SCAN gives Sb4S5 in P21 (at 3 GPa) a computed smallest direct gap of 1.278 eV. HSE06 hybrid DFT predicts that CsK2TlCl4 in P2/m (biaxially strained by +2.4% in the (001) plane) has a computed smallest direct gap of 5.187 eV, an E_strained − E_unstrained of 2.658 meV atom⁻¹ and a mean in-plane normal stress in the tension-positive convention of 0.493 GPa. HSEsol+SOC predicts that chalcopyrite-type zinc germanium phosphide (biaxially strained by +1% in the (110) plane) has a computed smallest direct gap of 1.944 eV, an E_strained − E_unstrained of 2.349 meV atom⁻¹ and a mean in-plane normal stress in the tension-positive convention of 1.898 GPa. Experiment gives unstrained ZnGeP2 (I-42d) a smallest direct gap of 2.39 eV (300 K, reflectance spectra). DD-r²SCANH+SOC gives BaZrAs2O8 in P-3 a computed smallest direct gap of 7.882 eV. DFT-LDA gives MgAs2O6 in P-31m a computed smallest direct gap of 3.518 eV. GW (G₀W₀@r²SCAN) predicts that BaSr5Si2O10 in Fmm2 (-3.6% biaxial strain in the (001) plane) has a computed smallest direct gap of 5.720 eV. HSE06 hybrid DFT gives Tl3TaTe4 in I-43m a computed smallest direct gap of 2.231 eV. WC+SOC gives wurtzite AlAs in P63mc (-3.6% uniaxial strain along [0001], other dimensions held) a computed smallest direct gap of 1.313 eV. When unstrained AlAs (zincblende, F-43m) is measured, the smallest direct gap is 3.1 eV (low temperature). CAM-B3LYP predicts that Hg2Zn4S5Se in R3m (+2% (0001) biaxial strain, out-of-plane dimension fixed) has a computed smallest direct gap of 4.011 eV, an E_strained − E_unstrained of 8.374 meV atom⁻¹ and a mean in-plane normal stress in the tension-positive convention of 2.856 GPa. r2SCAN meta-GGA gives TlCdRhBr6 in P312 (on the lattice of TlCdRhCl6) a computed smallest direct gap of 1.656 eV. rev-vdW-DF2 gives AuCuAl2Se4 in I-4 a computed smallest direct gap of 0.364 eV. HSE06 hybrid DFT gives SiGe7 in P-4m2 (at 4 GPa) a computed smallest direct gap of 1.054 eV. HSE06 hybrid DFT gives barium pyrovanadate in C2/m a computed smallest direct gap of 4.997 eV. Measurements on Ba2V2O7 (P-1) find a band gap of 3.09 eV (powder, UV-visible absorption edge). DFT (PBEsol) gives KBeSb in P-6m2 a computed smallest direct gap of 1.195 eV. N12-SX predicts that Ge3Si2C in I-4m2 (at 2.5 GPa) (remark: doubtful) has a computed smallest direct gap of 0.307 eV. r²SCAN+SOC predicts that Pb2Cd2S3Te in Pm has a computed smallest direct gap of 1.201 eV. r²SCANh gives BeHg3S2Se2 in Fmm2 (biaxially strained by +2% in the (001) plane) a computed smallest direct gap of 1.098 eV, an E_strained − E_unstrained of 3.550 meV atom⁻¹ and a mean in-plane normal stress in the tension-positive convention of 1.171 GPa. rVV10 predicts that GeSc2S4 in R3m has a computed smallest direct gap of 0.835 eV. DFT (PBEsol) gives Ag2ZnTiTe4 in I-4 a computed smallest direct gap of 0.863 eV. evGW@r²SCAN predicts that K3GeSe3 in C2/m (-3.6% (010) biaxial strain, out-of-plane dimension fixed) has a computed smallest direct gap of 4.239 eV. DD-RSH-CAM predicts that trigonal potassium hexahydridosilicate has a computed smallest direct gap of 4.519 eV. DFT-LDA gives ZnS in P3m1 a computed smallest direct gap of 1.949 eV. Measurements on ZnS (cubic, F-43m) find a band gap of 3.67 eV (298 K). DFT (PBEsol) gives SiSn in P-6m2 (at 1 GPa) (remark: doubtful: the gap is so narrow that the bands may be crossed or inverted) a computed smallest direct gap of 0.135 eV. vdW-DF3-opt2 gives RbRhSe2 in R-3m (same cell size and shape as CsRhSe2) a computed smallest direct gap of 0.878 eV.